Calculated properties

Compound; Symmetry; Functional; Result; measured
tetragonal BaO₄W; -; PBE0; highest phonon at Γ with LO-TO splitting 959 cm⁻¹; -
Ru2Si3; Pbcn; MACE-MPA-0 (a learned potential that was trained on PBE), at its own relaxed structure and not DFT's; formation energy -0.59 eV/atom; -
LaIr2; Fd-3m; r2SCAN; formation energy -0.78 eV/atom; -
Hg₂O₄S; P2/c; BLYP; volume 19.6 Å³/atom; volume 16.61 Å³/atom (diffraction)